DFT results

crystal & space group & functional & remark & result & measured \\
\hline
Ac$_2$MgVO$_6$ & R-3, rhombohedral & r²SCAN+U & - & largest atomic moment 0.80 μB; magnetisation 0.09 T; lead of parallel spins over the best other order 3 meV per magnetic atom & - \\
NbMoF$_6$ & Fm-3m, cubic & r²SCAN+U & - & largest atomic moment 1.70 μB; magnetisation 0.08 T; lead of parallel spins over the best other order -85 meV per magnetic atom & - \\
Sc$_2$TcO$_5$ & C2/m, monoclinic & DFT (r2SCAN) & - & largest atomic moment 1.15 μB; magnetisation 0.00 T; lead of parallel spins over the best other order -231 meV per magnetic atom & - \\
TlCr2F6 & C2 & r²SCAN+U & - & largest atomic moment 3.08 μB; magnetisation 0.00 T; lead of parallel spins over the best other order -6 meV per magnetic atom & - \\
YFe4Ge2 & Pnnm & DFT (PBE) & - & largest atomic moment 2.01 μB; magnetisation 0.00 T; size of the spin polarisation at Fermi level 0.0 %; lead of parallel spins over the best other order -59 meV per magnetic atom & ordered moment = 0.63 μB (polycrystal, for Fe, 1.5 K, neutron powder diffraction) \\
Ag$_5$Pb$_2$O$_6$ & C2/m, monoclinic & DFT (r2SCAN) & - & largest atomic moment 0.20 μB; magnetisation 0.05 T; size of the spin polarisation at Fermi level 89 %; lead of parallel spins over the best other order 34 meV per magnetic atom & - \\
MnIrAs & P2$_1$/m, monoclinic & DFT (r2SCAN) & the magnetic order is undecided & largest atomic moment 3.88 μB; magnetisation 0.00 T; size of the spin polarisation at Fermi level 0.0 %; lead of parallel spins over the best other order -2 meV per magnetic atom & - \\
K$_9$V$_2$P$_4$F$_5$ & Fmm2, orthorhombic & DFT (r2SCAN) & the magnetic order is undecided & largest atomic moment 1.13 μB; magnetisation 0.05 T; size of the spin polarisation at Fermi level 100 %; lead of parallel spins over the best other order 0.0 meV per magnetic atom & - \\
Sc$_2$MnIr$_5$B$_2$ & P4/mbm, tetragonal & DFT (PBE) & - & largest atomic moment 3.39 μB; magnetisation 0.00 T; size of the spin polarisation at Fermi level 0.0 %; lead of parallel spins over the best other order -33 meV per magnetic atom & saturation moment per atom = 0.12 μB (approximate) \\
MnSnO$_4$ & I4$_1$md, tetragonal & r²SCAN+U & - & largest atomic moment 2.60 μB; magnetisation 0.00 T; lead of parallel spins over the best other order -4 meV per magnetic atom & - \\
MgVP2O7 & C2 & r²SCAN+U & - & largest atomic moment 2.27 μB; magnetisation 0.00 T; lead of parallel spins over the best other order -1 meV per magnetic atom & - \\
Gd$_2$CdS$_4$ & Fd-3m, cubic & DFT (PBE) & - & largest atomic moment 6.89 μB; magnetisation 0.00 T; lead of parallel spins over the best other order -5 meV per magnetic atom & - \\
LuFe$_2$HfO$_6$ & P2$_1$, monoclinic & r²SCAN+U & - & largest atomic moment 3.99 μB; magnetisation 0.00 T; lead of parallel spins over the best other order -30 meV per magnetic atom & - \\
K$_2$Ni$_2$TeO$_6$ & Cmcm, orthorhombic & r²SCAN+U & - & largest atomic moment 1.70 μB; magnetisation 0.00 T; lead of parallel spins over the best other order -4 meV per magnetic atom & - \\
Ba$_3$Fe$_4$Ni$_2$As$_6$ & C2/m, monoclinic & DFT (r2SCAN) & - & largest atomic moment 2.86 μB; magnetisation 0.00 T; size of the spin polarisation at Fermi level 0.0 %; lead of parallel spins over the best other order -186 meV per magnetic atom & - \\
ordered UAs$_{0.5}$P$_{0.5}$ & C2/c, monoclinic & DFT (r2SCAN) & - & largest atomic moment 2.35 μB; size of the spin polarisation at Fermi level 60 % & - \\
MgMnTc$_2$O$_6$ & R3, rhombohedral & r²SCAN+U & - & largest atomic moment 4.10 μB; magnetisation 0.54 T; lead of parallel spins over the best other order -157 meV per magnetic atom & - \\
LaGdO$_3$ & P2$_1$/c, monoclinic & DFT (r2SCAN) & - & largest atomic moment 6.84 μB; magnetisation 0.00 T; lead of parallel spins over the best other order -2 meV per magnetic atom & - \\
Rb2CuCoCl6 & I4/mmm & r²SCAN+rVV10 & - & largest atomic moment 2.42 μB; magnetisation 0.00 T & - \\
KCrVF6 & F-43m & r²SCAN+U & - & largest atomic moment 2.37 μB; magnetisation 0.00 T; lead of parallel spins over the best other order -64.7 meV per magnetic atom & - \\
Y3Mn2As2F7 & P4mm & r²SCAN+U & - & largest atomic moment 4.19 μB; magnetisation 0.00 T; lead of parallel spins over the best other order -331 meV per magnetic atom & - \\
LiCuMnS$_2$ & P2$_1$/m, monoclinic & DFT (PBE) & - & largest atomic moment 3.58 μB; magnetisation 0.00 T; lead of parallel spins over the best other order -364 meV per magnetic atom & - \\
TiMn$_6$Ga$_2$Ge$_4$ & P6/mmm, hexagonal & DFT (PBE) & - & largest atomic moment 2.05 μB; magnetisation 0.71 T; size of the spin polarisation at Fermi level 31 % & - \\
EuPdGe & Pnma, orthorhombic & DFT (r2SCAN) & - & largest atomic moment 6.71 μB; magnetisation 0.00 T; size of the spin polarisation at Fermi level 0.0 %; lead of parallel spins over the best other order -7 meV per magnetic atom & - \\
CrFeCoB4 & Imm2 & DFT (PBE) & - & largest atomic moment 0.89 μB; magnetisation 0.15 T; size of the spin polarisation at Fermi level 24 %; lead of parallel spins over the best other order 3.8 meV per magnetic atom & - \\
Cs$_2$CuO$_2$ & Immm, orthorhombic & r²SCAN+rVV10 & - & largest atomic moment 0.53 μB; magnetisation 0.00 T; lead of parallel spins over the best other order -16.7 meV per magnetic atom & - \\
ZrCl$_3$ & P3$_1$12, trigonal & r²SCAN+rVV10 & - & largest atomic moment 0.48 μB; magnetisation 0.00 T; lead of parallel spins over the best other order -4 meV per magnetic atom & - \\
CrTe$_2$ & Pnnm, orthorhombic & DFT (r2SCAN) & - & largest atomic moment 2.92 μB; magnetisation 0.34 T; size of the spin polarisation at Fermi level 23 %; lead of parallel spins over the best other order 9 meV per magnetic atom & CrTe2 (P-3m1): saturation moment per atom = 0.7 μB (magnetisation) \\
buetschliite-type K$_2$Mn(SeO$_3$)$_2$ & - & DFT (PBE) & - & largest atomic moment 4.20 μB; magnetisation 0.00 T; lead of parallel spins over the best other order -13 meV per magnetic atom & - \\
Rb$_3$IrO$_2$ & P4$_2$/mnm, tetragonal & DFT (r2SCAN) & the magnetic order is undecided & largest atomic moment 0.86 μB; magnetisation 0.15 T; lead of parallel spins over the best other order 0.0 meV per magnetic atom & - \\
TlAgMnTe$_2$ & I-4m2, tetragonal & r²SCAN+rVV10 & - & largest atomic moment 4.30 μB; magnetisation 0.00 T; lead of parallel spins over the best other order -87 meV per magnetic atom & - \\
FeGeO3 clinopyroxene & C2/c & DFT (r2SCAN) & - & largest atomic moment 3.48 μB; magnetisation 0.00 T; lead of parallel spins over the best other order -4 meV per magnetic atom & - \\